DFT results

Crystal	Space group	System	Method	Remark	Result	measured
tetragonal Gd2NH3	I-42d	-	DFT-r2SCAN	-	ΔEf -1.0 eV/atom	-
trigonal ScAlN2	P3m1	-	DFT-HSE06	-	volume per atom 11 Å³ per atom	-
orthorhombic Sc2InO (061)	Cmcm	-	r2SCAN+rVV10	-	E_vac − EF 3.4 eV	-
spinel Y2MgSe4	-	-	DFT-r2SCAN	-	volume per atom 28 Å³ per atom	-
rhombohedral LiPrCo26Ni14Al4B12 (0001)	R3m	-	RPBE	-	ΔE_H (RPBE) -0.56 eV	-
orthorhombic WMoO6	Pmn21	-	BEEF-vdW	-	volume per atom 14 Å³ per atom	-
orthorhombic Y2NiSi3	Fddd	-	DFT-r2SCAN	-	total magnetic moment per atom 0.0 μB/atom	-
triclinic In3TaO7	P-1	-	HSEsol	-	volume per atom 12 Å³ per atom	-
rhombohedral Bi2GeI2	R-3m	-	the study of doping limits (r2SCAN+rVV10, against HSE06's band edges)	-	Fermi-level limit for hole doping, measured upward from the top of the valence band -0.31 eV; depth of the n-type pinning level below the bottom of the conduction band 1.30 eV	-
SrYSi2Te6	R3	-	r2SCAN+rVV10	-	bulk modulus B 24 GPa	-
CsAt	Pm-3m	-	r2SCAN+rVV10	-	elastic shear modulus 8 GPa; elastic modulus (E) 21 GPa	-
monoclinic Bi16Te23	C2/m	-	r2SCAN+rVV10	-	calculated density 6.13 g/cm^3; decomposition energy (negative if stable) 73 meV/atom; cohesive energy of the solid 2.71 eV/atom; electronic density of states at the Fermi level N(EF) 0.22 per eV per atom	-
monoclinic CsCuMo3O10	P21/m	-	r2SCAN+U	-	volume per atom 15 Å³ per atom	-
trigonal ScAl2Ge2 (01-11)	P-3m1	-	DFT-r2SCAN	-	E_vac − EF 3.6 eV	-
tetragonal KPb7Mo8O32	P-4	-	DFT-r2SCAN	-	volume per atom 15 Å³ per atom	-
trigonal TlScZr2Se6	P-31m	-	DFT-r2SCAN	-	elastic shear modulus 15 GPa; elastic modulus (E) 38 GPa	-
orthorhombic Dy3InSe6	Pnnm	-	DFT-r2SCAN	4f moments left out	total magnetic moment per atom 0.0 μB/atom	-
orthorhombic LiIr3Ge2 (210)	Pnma	-	DFT-r2SCAN	-	E_vac − EF 4.7 eV	-
tetragonal Co2IrPt2	I4/mmm	-	DFT-r2SCAN	-	elastic shear modulus 117 GPa; elastic modulus (E) 304 GPa	-
cubic FeAl6Ge4S12	I-43m	-	DFT-HSE06	-	calculated Eg 1.7 eV	-
orthorhombic NaAlSnP2	Pnma	-	r2SCAN+rVV10	-	calculated density 3.29 g/cm^3; decomposition energy (negative if stable) 68 meV/atom; cohesive energy of the solid 3.55 eV/atom	-
monoclinic ZrSnO3	P21/c	-	DFT-r2SCAN	-	elastic shear modulus 34 GPa; elastic modulus (E) 79 GPa	-
Ca2MgTe3	P63/mmc	-	r2SCAN+rVV10	-	ΔEf -1.6 eV/atom	-
monoclinic BiO	C2/m	-	r2SCAN+rVV10	-	total magnetic moment per atom 0.0 μB/atom	-
orthorhombic Cs3W2Si2N8	Pmm2	-	DFT-r2SCAN	-	elastic shear modulus 50 GPa; elastic modulus (E) 132 GPa	-
BiNbO4	Pnna	-	the study of doping limits (r2SCAN, against HSE06's band edges)	-	Fermi-level limit for hole doping, measured upward from the top of the valence band 1.38 eV	-
orthorhombic Cr2Mo3O12	Pbcn	-	DFT-r2SCAN	-	ΔEf -2.2 eV/atom	-
ferrite (Fe)	-	(110) facet	RPBE	-	ΔE_H (RPBE) -0.58 eV; *CO adsorption energy ΔE from RPBE -1.63 eV; RPBE ΔΔE_ads (H − CO) 1.04 eV	-
tetragonal BaSrSc8Os6Sb2	P4mm	-	DFT-r2SCAN	-	total magnetic moment per atom 0.0 μB/atom	-
orthorhombic Ba3AuO4 (001)	Pmma	-	r2SCAN+rVV10	-	specific surface energy 0.8 J/m^2	-
trigonal Zr2ON2	P-3m1	-	DD-r2SCANH with spin-orbit coupling	-	smallest vertical gap relative to the band gap Eg, both from DD-r2SCANH 0.63 eV	-
monoclinic InS	Cm	-	DFT-PBEsol	-	volume per atom 26 Å³ per atom	InS (Pnnm): volume = 23.29 Å³/atom (diffraction)